| Crystal | Space group | measured | Method | Remark | Result |
|---|---|---|---|---|---|
| alpha-LaB3O6 | - | - | DFT-HSE06 | - | computed smallest direct band-gap energy E_g,dir 7.40 eV; computed E_g (with SOC) 7.40 eV |
| monoclinic CuInTeS | Cc | - | r2SCANh | - | computed smallest direct band-gap energy E_g,dir 1.07 eV; computed E_g (with SOC) 1.00 eV; theoretical density 5.54 g/cc; formation energy ΔE_cp relative to the most competing phases 27 meV atom⁻¹ |
| monoclinic OsPS | P2_1/c | - | DFT-HSE06 | - | computed smallest direct band-gap energy E_g,dir 2.05 eV |
| monoclinic CaTeO3 | P2_1 | - | DFT-HSE06 | - | computed smallest direct band-gap energy E_g,dir 4.72 eV; computed E_g (with SOC) 4.71 eV; theoretical density 4.05 g/cc; formation energy ΔE_cp relative to the most competing phases 12 meV atom⁻¹ |
| monoclinic NaSbS2 | C2/m | NaSbS2 (C2/c): optical gap 1.73 eV (at room temperature, by diffuse reflectance, on a powder); NaSbS2 (alloy, Fm-3m): smallest direct gap 2.0 eV (film, optical absorption) | DFT-HSE06 | - | computed smallest direct band-gap energy E_g,dir 0.77 eV; computed E_g (with SOC) 0.75 eV |
| triclinic CuGeF6 | P-1 | - | DFT-HSE06 | - | computed smallest direct band-gap energy E_g,dir 4.84 eV; computed E_g (with SOC) 4.75 eV |
| skutterudite Rh2Ge3Se3 | - | - | DFT-HSE06 | - | computed smallest direct band-gap energy E_g,dir 0.99 eV |
| monoclinic TlScCr2O8 | C2/m | - | r2SCAN+U | - | computed smallest direct band-gap energy E_g,dir 2.53 eV; computed E_g (with SOC) 2.52 eV |
| rhombohedral LuBiO3 | R3c | - | r2SCANh | - | computed smallest direct band-gap energy E_g,dir 4.48 eV; computed E_g (with SOC) 3.85 eV; theoretical density 9.34 g/cc; formation energy ΔE_cp relative to the most competing phases 46 meV atom⁻¹ |
| orthorhombic Sm2ScTaO7 | Imma | - | DFT-HSE06 | 4f levels left out | computed smallest direct band-gap energy E_g,dir 4.94 eV |
| wurtzite CdS | P63mc | band gap 2.4 eV (bulk) | DFT-HSE06 | - | computed smallest direct band-gap energy E_g,dir 2.19 eV |
| monoclinic Hg2CdTe3 | Cc | - | DFT-HSE06 | - | computed smallest direct band-gap energy E_g,dir 0.41 eV |
| trigonal Ca2(CN2)F2 | P-3m1 | - | DFT-HSE06 | - | computed smallest direct band-gap energy E_g,dir 5.40 eV |
| cubic Ba6ZrO8 | Fm-3m | - | DFT-HSE06 | - | computed smallest direct band-gap energy E_g,dir 4.00 eV; theoretical density 5.58 g/cc; formation energy ΔE_cp relative to the most competing phases 44 meV atom⁻¹ |
| Sb2Te2S | R-3m | - | r2SCAN+D4 | - | computed smallest direct band-gap energy E_g,dir 0.34 eV |
| monoclinic VO(AsO4) | Cc | - | DFT-r2SCAN | - | computed smallest direct band-gap energy E_g,dir 2.35 eV |
| LiV(PO4)F | P-1 | - | r2SCAN+U | - | computed smallest direct band-gap energy E_g,dir 1.51 eV |
| calcite-type FeBO3 | R-3c | - | DFT-HSE06 | - | computed smallest direct band-gap energy E_g,dir 3.69 eV |
| triclinic MnV(P2O7)2 | P1 | - | r2SCAN+U | - | computed smallest direct band-gap energy E_g,dir 0.82 eV |
| tetragonal Cd4O3Se | I-42m | - | DFT-r2SCAN | - | computed smallest direct band-gap energy E_g,dir 0.09 eV |
| tetragonal KSn | I4_1/acd | - | DFT-HSE06 | - | computed smallest direct band-gap energy E_g,dir 1.34 eV |
| orthorhombic LiInS2 | Pna2_1 | band gap 3.57 eV (298 K) | DFT-HSE06 | - | computed smallest direct band-gap energy E_g,dir 3.36 eV |
| monoclinic Al2Si2O7 | C2/c | Al2Si2O7 (metakaolinite): density 2.6 g/cm³ (298 K) | DFT-HSE06 | - | computed smallest direct band-gap energy E_g,dir 7.17 eV; theoretical density 3.18 g/cc; formation energy ΔE_cp relative to the most competing phases 19 meV atom⁻¹ |
| tetragonal ZnMnSnO4 | P4_122 | - | DFT-HSE06 | - | computed smallest direct band-gap energy E_g,dir 2.59 eV |